Simulation summary

- Mo1 S1 Te1 [R3m]: r2SCAN+rVV10 (remark: doubtful: it includes the strain energy of another functional's geometry) formation energy per atom -0.61 eV per atom
- C5 Ge1 Si6 [P3m1]: rVV10 electronic density of states near the Fermi level (within about 0.4 eV) 0.156 states/eV per atom
- I2 K4 O1 [I4/mmm], (100) biaxial strain, ε = +2%: r²SCAN computed minimum direct energy gap 1.611 eV
- iron digermanide (FeGe2) [Fmmm]: PET-OMat-S (machine-learned potential) atomic volume 14.6 A^3/atom
- Nb1 O6 Ru1 Sr2 [P4/mmm], (001) biaxial strain, ε = -4.5%: PBE (remark: doubtful) magnetic moment 0.06 μB per atom
- HfTi5N6 [P-1]: MACE-MPA-0 (machine-learned potential) lowest optical phonon frequency at Γ (imaginary shown as negative) 128.4 cm⁻¹
- MoP [P63/mmc]: SevenNet-0 (machine-learned potential) atomic volume 14.7 A^3/atom [observed: MoP (P-6m2): volume 14.35 Å³/atom (diffraction)]
- tungsten(VI) oxide (WO3) [Pm-3m], (110) biaxial strain, ε = +1.5%: PBE atomic volume 14.4 A^3/atom [observed: unstrained WO3 (P21/c): volume 13.24 Å³/atom (diffraction)]